Simulation summary

Formula	Symmetry	System	Method	Remark	Result	measured
zinc-blende GaP	F-43m	(110) surface, 11.7 Å film	HSE06@PBE	-	ionization potential 5.76 eV	ionisation energy 6.01 eV ((110) face)
monoclinic In$_2$Ga$_4$AsSb$_5$	Pm	-	r2SCAN+SOC	doubtful	density of states within about 0.4 eV of the Fermi level 0.043 states/eV per atom	-
IrCoSi4	P4/mmm	(101) surface, 12.8 Å film	PET-OMAD-S (machine-learned potential)	-	surface energy 1.29 J/m²	-
Rb2S	-	(111) film, about 9 Å thick	WC	-	ionization potential 2.50 eV	-
monoclinic Cs$_5$KZnSe$_4$	Cc	-	PBEsol	-	hole mass (harmonic mean over directions) 1.463 m_e	-
cubic MoCo$_3$(111) surface	Pm$\bar{3}$m	4.1 Å thick	r2SCAN	doubtful	net moment 0.71 μB per atom	-
monoclinic ordered Na$_{0.5}$Li$_{0.5}$AlO$_2$	C2/m	Ag$_{Na}$ defect, on 1 of 4 sublattice sites	PBE+D3(BJ)	doubtful: it includes the strain energy of another functional's geometry	substitution energy 3.91 eV	-
α-GaF$_3$	-	Cu$_{i}^{×}$ defect, supercell size: 32 atoms, chemical potential limit: Ga-rich	PBE	doubtful	defect formation energy 3.36 eV	-
face-centered cubic Al(110) surface	-	14.2 Å thick	WC	-	surface energy 1.12 J/m²	Al (Fm-3m): mean surface energy 1.1 J/m² (300 K, approximate)
monoclinic TaW$_6$	C2/m	-	SevenNet-0 (machine-learned potential)	-	lowest optical phonon at the zone centre (negative if imaginary) 77.53 cm⁻¹	-
L12 Ag3Au	Pm-3m	-	PBEsol	-	volume 16.7 Å³ per atom	-
trigonal Si$_2$CGe	P3m1	-	PBE	-	density of states within about 0.4 eV of the Fermi level 0.141 states/eV per atom	-